Cd8SeTe7 (space group R3m) by DFT (PBEsol) -> mean atomic volume 33.4 Å³ per atom
hexagonal Kr (space group P6$_{3}$/mmc), at 8 GPa by rVV10 -> mean atomic volume 28.4 Å³ per atom
tetragonal lanthanum iridium platinum silicide (LaIrPtSi$_{2}$) (space group P4/nmm) by r²SCAN+rVV10 -> mean atomic volume 17.7 Å³ per atom
monoclinic Co-Pt-Cu compound Co$_{3}$PtCu$_{4}$ (space group P2/m) by DFT (PBEsol) -> mean atomic volume 11.6 Å³ per atom
tetragonal Nb-Au compound NbAu (space group P4/mmm), +1% biaxial strain in the (001) plane by PET-OMat-S (machine-learned potential) -> mean atomic volume 17.9 Å³ per atom
tetragonal AlCa$_{3}$FO$_{4}$ (space group I4/mcm) by SevenNet-l3i5 (machine-learned potential) -> mean atomic volume 12.5 Å³ per atom
trigonal Co-Au-Cu compound CoAu$_{4}$Cu$_{5}$ (space group P3m1) by SOGGA -> mean atomic volume 13.8 Å³ per atom
tetragonal Sr-Pt-Li-Bi compound Sr$_{2}$Pt$_{3}$LiBi$_{4}$ (space group P$\bar{4}$m2) by HSE06 hybrid DFT -> mean atomic volume 25.6 Å³ per atom
orthorhombic Cu$_{2}$HgS$_{2}$Se$_{2}$Sn (space group Fmm2), -0.8% biaxial strain in the (001) plane by DFT (PBEsol) -> mean atomic volume 22.4 Å³ per atom
Li2CdSiS4 (space group I-42m) by DFT (PBEsol) -> mean atomic volume 20.1 Å³ per atom
monoclinic zirconium platinum silicide (Zr$_{3}$Pt$_{2}$Si$_{4}$) (space group C2/m), +0.75% biaxial strain in the (010) plane by revTPSS -> mean atomic volume 16.6 Å³ per atom
CoIrAgCu (space group Pmm2) by SevenNet-0 (machine-learned potential) -> mean atomic volume 13.8 Å³ per atom
orthorhombic vanadium chromium boride (VCr$_{2}$B$_{4}$) (space group Immm) by MACE-MPA-0 (machine-learned potential) -> mean atomic volume 8.1 Å³ per atom
trigonal Al$_{2}$As$_{3}$In$_{2}$Sb (space group P3m1) by vdW-DF-C09 -> mean atomic volume 27.7 Å³ per atom
RhSn2 (space group Cmce), +1% biaxial strain in the (010) plane by r2SCAN meta-GGA -> mean atomic volume 20.8 Å³ per atom; vs experiment: unstrained RhSn2 (I4/mcm): volume 19.37 Å³/atom (diffraction)
VCo7 (space group P-6m2) by r2SCAN meta-GGA (remark: doubtful) -> mean atomic volume 10.8 Å³ per atom
Ca2N2S (space group C2/c), at 2 GPa by DFT-LDA -> mean atomic volume 15.6 Å³ per atom
orthorhombic tungsten tin oxide (WSnO$_{4}$) (space group Pnna) by r2SCAN meta-GGA -> mean atomic volume 13.8 Å³ per atom; vs experiment: volume 13.65 Å³/atom (diffraction)
rhombohedral Sc-Pt-Ni-Ga compound Sc$_{4}$PtNi$_{2}$Ga (space group R$\bar{3}$m) by vdW-DF-cx -> mean atomic volume 16.7 Å³ per atom
tetragonal Nb-Pt compound Nb$_{7}$Pt (space group I4/mmm) by DFT (PBEsol) -> mean atomic volume 17.1 Å³ per atom
trigonal MnNa$_{2}$O$_{8}$P$_{2}$Pb (space group P$\bar{3}$m1) by r2SCAN meta-GGA -> mean atomic volume 12.2 Å³ per atom
tetragonal SiSn (space group I$\bar{4}$), +1.6% biaxial strain in the (001) plane by BEEF-vdW -> mean atomic volume 28.4 Å³ per atom
tetragonal Ti-In compound Ti$_{3}$In (space group P4/mmm) by DFT (PBEsol) -> mean atomic volume 17.6 Å³ per atom
CsCdN3O6 (space group R3) by DFT-LDA -> mean atomic volume 13.2 Å³ per atom; vs experiment: volume 14.77 Å³/atom (diffraction)
monoclinic zinc vanadium oxide (ZnV$_{2}$O$_{6}$) (space group C2), -1% uniaxial strain along [100] by PET-OMat-S (machine-learned potential) -> mean atomic volume 14.4 Å³ per atom; vs experiment: unstrained ZnV2O6 (C2): volume 11.07 Å³/atom (diffraction)
hexagonal Nb-Ni compound NbNi$_{2}$ (space group P6$_{3}$/mmc), -3% biaxial strain in the (0001) plane by r2SCAN meta-GGA -> mean atomic volume 12.2 Å³ per atom
cubic Nb-Ru-Fe-In compound NbRuFeIn (space group F$\bar{4}$3m), -1.5% biaxial strain in the (001) plane by BEEF-vdW -> mean atomic volume 15.3 Å³ per atom
rhombohedral Ge$_{5}$Se$_{6}$ (space group R$\bar{3}$m) by r²SCAN+rVV10 -> mean atomic volume 22.2 Å³ per atom
monoclinic Al$_{2}$As$_{3}$B$_{2}$P (space group Cm) by r2SCAN meta-GGA -> mean atomic volume 17.5 Å³ per atom
monoclinic hafnium tin titanium sulfide (HfSn$_{2}$TiS$_{8}$) (space group C2/m), +3.6% biaxial strain in the (001) plane by DFT (PBEsol) -> mean atomic volume 23.2 Å³ per atom
15R-CSi, +0.8% uniaxial strain along [1-100] by GFN1-xTB (tight binding) -> mean atomic volume 11.3 Å³ per atom; vs experiment: unstrained CSi (P3m1): volume 10.33 Å³/atom (diffraction)
rhombohedral lanthanum tin bismuth oxide (LaSn$_{2}$BiO$_{6}$) (space group R$\bar{3}$) by r2SCAN meta-GGA -> mean atomic volume 16.7 Å³ per atom